| crystal | space group | theory | volume per atom [Å³/atom] | experiment |
|---|---|---|---|---|
| BaFe2(PO4)2 | P1 | r2SCAN+U | 12.4 | - |
| MgAl3O | P3m1 | r2SCAN | 13.5 | - |
| Ni₂NbSi | P6₃/mmc, hexagonal | r2SCAN | 12.5 | - |
| cobalt metastannate (CoSnO₃) | P6₃mc, hexagonal | r2SCAN+U | 11.7 | - |
| NiBSb2 | P-1 | r2SCAN+rVV10 | 19.2 | - |
| Nb4Ge3 | I222 | r2SCAN | 17.1 | - |
| BaSr₂Tc₃O₉ | P6₃/mmc, hexagonal | HSE06 | 12.9 | - |
| Mg₂CoIr₅B₂ | P4/mbm, tetragonal | r2SCAN | 12.8 | - |
| LaCu₂InO₅ | P1, triclinic | r2SCAN | 13.5 | - |
| K₂Mg₂Al₂(OH)F₁₁ | P2₁2₁2₁, orthorhombic | r2SCAN | 13.3 | - |
| ringwoodite (magnesium orthosilicate) | - | r2SCAN | 9.4 | volume 9.36 Å³/atom (diffraction) |
| Ta₂O₃ | P4/m, tetragonal | r2SCAN+rVV10 | 12.0 | - |
| MnBe3 | P4/mmm | r2SCAN | 8.7 | - |
| TiSnWO₇ | P1̄, triclinic | r2SCAN | 11.5 | - |
| SrCaSc2O5 | Pnma | r2SCAN | 13.1 | - |
| Sr2TiGeO6 | I41/amd | r2SCAN | 11.5 | - |